Benchmark for C2H10Li2N2O8S2 (C2/c)

Volume
- measured: 8.79 Å³/atom (293 K, diffraction)
- calculated, r²SCAN+rVV10: 8.43 Å³/atom